crystal	space group	system	theory	result	observed
ordered ScIn1.5Al0.5(100) slab	Cmmm, no. 65	-	DFT (r2SCAN)	surface energy γ 1.1 J/m²	-
barium gallium nitride Ba3GaN3	P63/m, no. 176	-	DFT (r2SCAN)	mass per unit volume 5.43 g/cm³; energy above the lowest-energy combination of other phases -10 meV/atom; cohesive energy 4.03 eV/atom	-
double perovskite Ca2NbO6Sc(10-1) slab	-	-	DFT (r2SCAN)	surface energy γ 1.3 J/m²	-
AsS4Sc4	I4/m, no. 87	-	DFT (r2SCAN)	enthalpy of formation -2.0 eV/atom	-
erbium nickel aluminum germanide Er5Ni3Al3Ge4	Pmmn, no. 59	-	DFT (r2SCAN)	volume per atom 18 Å^3/atom	volume 18.06 Å³/atom (295 K, diffraction)
intermetallic Mo5Cr11	Pm, no. 6	-	DFT (LDA)	bulk modulus B_0 289 GPa	-
praseodymium protactinium oxide PrPa2O6	P-3m1, no. 164	(01-11) face	DFT (r2SCAN)	surface energy γ 0.9 J/m²	-
intermetallic SrAu3In3(012) slab	Pmmn, no. 59	-	DFT (r2SCAN)	work function φ 4.0 eV	-